Simulation summary

Ti2HfBa3O9 [P4/mmm] by r²SCAN -> me* 0.69 m0
Zn6S5Se [P-4m2], +1.5% uniaxial strain parallel to [110] by PET-OMat-S (machine-learned potential) -> E_strained − E_unstrained 0.899 meV per atom, applied uniaxial stress (σ > 0 for tension) 0.907 GPa
In5GaSb6 [C2/m], +3.6% shear strain between [010] and [001] by r²SCAN -> electronic density of states near the Fermi level (within about 0.4 eV) 0.509 states/eV per atom, E_strained − E_unstrained 1.472 meV per atom, shear component of the stress tensor 0.427 GPa
AgNbO3 (silver niobate) [P4/mbm] by SCAN (remark: doubtful: it includes the strain energy of another functional's geometry) -> relative total energy (Pm-3m phase taken as zero) -26.51 meV per atom
MoWS4, ultrathin sheet, cell parameters taken from WMoSe4 by SCAN -> electron affinity (EA) 4.90 eV
VMnPAs [P3m1] by PBEsol -> volume 13.4 Å3/atom
Cd2Bi [Fmmm] by PBE -> electronic density of states near the Fermi level (within about 0.2 eV) 0.456 states/eV per atom, relative total energy (P6/mmm phase taken as zero) -39.77 meV per atom
CuAl [R-3m] by PBEsol -> electronic density of states near the Fermi level (within about 0.2 eV) 0.308 states/eV per atom, average vF 9.626 10⁵ m/s
SnGeSi [C2/m], +0.5% biaxial strain in the (001) plane by PBEsol+SOC -> electronic density of states near the Fermi level (within about 0.2 eV) 0.087 states/eV per atom
ZnCdTe2 [R3m], +2% uniaxial strain parallel to [11-20] by HSE06 -> calculated E_gap 1.39 eV
As2O3 (arsenic trioxide) [Fdd2] by r²SCAN -> volume 17.9 Å3/atom; vs measured: As2O3 (P21/c): volume = 15.74 Å³/atom (diffraction)
MnSe (manganese selenide) [R-3m], (0001) plane strained biaxially by -2% by MACE-MPA-0 (machine-learned potential) -> E_strained − E_unstrained 4.796 meV per atom, mean in-plane stress σ∥ (positive = tensile) -1.923 GPa
V3In3N8 [Pm], (001) plane strained biaxially by +2.4% by PBE (remark: doubtful) -> harmonic mean of the directional hole effective masses 1.617 m0
Al2Ga2InN5 [Cm] by PBEsol -> unit-cell parameter a 16.76 Å, lattice constant b 3.204 Å, c 4.530 Å, density ρ 5.364 g/cm3, average nearest-neighbor distance 1.926 Å, interaxial angle β in the conventional cell 105.7 °
TiZrS4 [P-4m2] by PBEsol -> calculated direct gap Eg,dir 0.282 eV
SnHfSe4 [R-3m], under an applied pressure of 6 GPa by PBEsol -> electronic density of states near the Fermi level (within about 0.2 eV) 0.464 states/eV per atom
CrPtO2 [C2/m], +1.5% uniaxial strain parallel to [001] by PBE -> calculated E_gap 0.00 eV
BaSrTi2O6 [Pm], at 3 GPa by PBEsol -> maximum distance from Sr to its first-shell neighbors 2.819 Å, volume change -1.976 %
Zn4Hg4S7Se [P3m1], -4.5% uniaxial strain parallel to [0001] by PBE -> E_strained − E_unstrained 12.90 meV per atom, applied uniaxial stress (σ > 0 for tension) -3.712 GPa
In3PAs2 [Pmm2], (001) plane strained biaxially by +2% by GFN1-xTB (tight binding) -> lowest optical phonon frequency at Γ (imaginary shown as negative) 21.66 cm-1
W2CaBaO8 [I-4], under an applied pressure of 15 GPa by PBE -> volume 13.1 Å3/atom
Zr3TiO8 [Amm2], -1% uniaxial strain along [100] by PBE -> maximum distance from O to its first-shell neighbors 2.097 Å, strain averaged over the two transverse directions 0.392 %
B1 lithium chloride by PET-MAD-S 1.6 (machine-learned potential) -> volume 16.8 Å3/atom; vs measured: volume = 17.00 Å³/atom (diffraction)
Cd2Hg2S3Se [P3m1], (11-20) in-plane biaxial strain of -1.5%, no out-of-plane cell relaxation by B3PW91 -> calculated direct gap Eg,dir 0.890 eV